Simulation summary

Task: estimate the r²SCAN result for CuAu-type copper indium sulfide.
Answer: energy of formation -0.65 eV per atom
When CuInS2 (I-42d) is measured, the formation enthalpy is -221.7 kJ/mol.

Q: What does MS-PBEl give for HfTiAg (P4/nmm)?
A: The volume is 18.6 Å³ per atom.

Task: estimate the GGA-PBEsol result for WV₂N (C2/m).
Answer: energy of formation -0.65 eV per atom

Task: estimate the LDA result for TiTaNb₂Ge₂ (P4mm).
Answer: energy of formation -0.44 eV per atom

Task: estimate the r²SCAN result for Rb₂PdO₂ (Cmc2₁) (remark: without LO-TO splitting).
Answer: top optical phonon 523 cm⁻¹

Task: estimate the HSE result for LiScNiSi (F4̄3m) ((001) biaxial strain, ε = -1.2%).
Answer: theoretical band gap 0.94 eV

Q: What does r²SCAN give for barium yttrium oxide (BaY₂O₄) (Fd3̄m)?
A: The volume is 17.6 Å³ per atom.

Q: What does PET-MAD-S 1.6 (machine-learned potential) give for MgZnSn (P6₃mc)?
A: The lowest optical phonon at the zone centre (negative if imaginary) is 61.17 cm⁻¹.

Q: What does PET-OMAD-S (machine-learned potential) give for PbCdSeTe (R3m) (remark: without LO-TO splitting)?
A: The top optical phonon is 136 cm⁻¹.

Task: estimate the GGA-PBEsol result for ordered CsSr₀.₅Ca₀.₅H₃ (Fm3̄m).
Answer: energy of formation -0.41 eV per atom

Q: What does r²SCAN give for InAl2N3 (P3m1) (+1.5% uniaxial strain along [0001])?
A: The volume is 12.2 Å³ per atom.

Task: estimate the WC result for cesium hexafluoroaurate (CsAuF₆) (R3̄m).
Answer: theoretical smallest direct gap 2.591 eV

Q: What does r²SCAN give for Hg₃BeSe₂Te₂ (R3m) (remark: without LO-TO splitting)?
A: The top optical phonon is 476 cm⁻¹.

Q: What does Stillinger-Weber (force field) give for Cd5SSeTe3 (R3m)?
A: The shear modulus (Hill average) is 24.21 GPa, the Young's modulus (Hill average) is 62.08 GPa, the elastic constant C11 is 81.33 GPa, the elastic constant C12 is 31.53 GPa, the elastic constant C13 is 28.88 GPa and the elastic constant C33 is 86.63 GPa.

Q: What does GGA-PBEsol give for Ir₃Ga₂Al (P4/mmm)?
A: The bulk modulus is 245 GPa.

Task: estimate the r²SCAN result for cubic Pt₃Al ((110) biaxial strain, ε = -0.8%).
Answer: volume 14.6 Å³ per atom

Q: What does r²SCAN give for Pb5S2Te3 (C2/m)?
A: The energy of formation is -0.56 eV per atom.

Q: What does r2SCAN+D3(BJ) give for Te₄As₃PI₄ (P3m1) (+1.6% [11̄00] uniaxial strain)?
A: The mean transverse strain is -0.424 %.

Q: What does GGA-PBEsol give for ordered Al₀.₅Ga₁.₅SbBi (Fmm2)?
A: The longitudinal speed of sound in a polycrystal is 3.624 km/s, the transverse speed of sound in a polycrystal is 2.040 km/s and the elastic Debye temperature is 217.0 K.

Q: What does r²SCAN give for Au₂Si (Cmcm)?
A: The theoretical band gap is 0.00 eV.

Task: estimate the MACE-MPA-0 (machine-learned potential) result for Pb₃CdSn₂S₆ (Amm2).
Answer: lowest optical phonon at the zone centre (negative if imaginary) -95.05 cm⁻¹

Task: estimate the PBEsol+DMFT result for VTaCB (P6̄m2) (cell parameters taken from VTaCN).
Answer: largest lasting moment of a d shell in the paramagnet 0.109 μB, largest instantaneous moment of a d shell 1.736 μB and mass enhancement of the quasiparticles 1.146

Q: What does r²SCAN give for Sr2ZrTiO6 (C2/m)?
A: The shortest distance from Sr to its first shell of neighbours is 2.539 Å and the longest distance from Sr to its first shell of neighbours is 2.654 Å.

Task: estimate the PET-MAD-S 1.6+D3(BJ) (machine-learned potential) result for Ga7P2Sb5 (R3m).
Answer: energy of formation -0.23 eV per atom

Q: What does rVV10 give for ordered In₀.₅Ga₀.₅S₀.₇₅Se₀.₂₅ (P3m1) (at 3 GPa)?
A: The lowest optical phonon at the zone centre (negative if imaginary) is 28.33 cm⁻¹.

Q: What does HSE give for Pb₄HgS₃Se₂ (R3m)?
A: The theoretical smallest direct gap is 1.092 eV.

Task: estimate the DD-RSH-CAM result for ferroelectric orthorhombic hafnium oxide ((100) biaxial strain, ε = +2%).
Answer: theoretical smallest direct gap 7.247 eV
When unstrained HfO2 (phase not stated) is measured, the smallest direct gap is 5.9 eV.

Q: What does PBE0-1/3 give for ordered K₀.₅Na₀.₅ZnSb (P3̄m1)?
A: The theoretical smallest direct gap is 2.622 eV.

Task: estimate the GGA-PBEsol result for ordered ZnGe₀.₅Si₀.₅N₂ (I4̄) ((001) biaxial strain, ε = -2%).
Answer: energy relative to the unstrained cell 7.613 meV/atom and mean in-plane stress, positive in tension -5.449 GPa

Q: What does GGA-PBEsol give for RuPd₅ (P6̄2m) (+1.5% [112̄0] uniaxial strain) (remark: without LO-TO splitting)?
A: The top optical phonon is 230 cm⁻¹.

Q: What does HSE06+D3 give for alpha-krypton difluoride (at 8 GPa)?
A: The lowest optical phonon at the zone centre (negative if imaginary) is 217.6 cm⁻¹.

Task: estimate the LDA result for fcc iridium (Fm3̄m) ((111) biaxial strain, ε = +1.6%).
Answer: volume 14.2 Å³ per atom
As measured, unstrained Ir (Fm-3m) has a volume of 14.15 Å³/atom (diffraction).